{"compound": "α-Mg", "system": "+2% biaxial strain in the (0001) plane", "method": "PET-OMat-S (machine-learned potential)", "volume [Å³ per atom]": 23.3, "experiment": "unstrained Mg (P63/mmc): volume = 23.24 Å³/atom (diffraction)"}
{"compound": "tetragonal AuNiSb4", "space_group": "P4/mmm", "method": "DFT-PBEsol", "volume [Å³ per atom]": 23.5}
{"compound": "trigonal SnHf3S7Se", "space_group": "P3m1", "method": "DFT (LDA)", "volume [Å³ per atom]": 21.3}
{"compound": "Ir3PtAl4", "space_group": "R-3m", "method": "DFT-r2SCAN", "volume [Å³ per atom]": 13.7}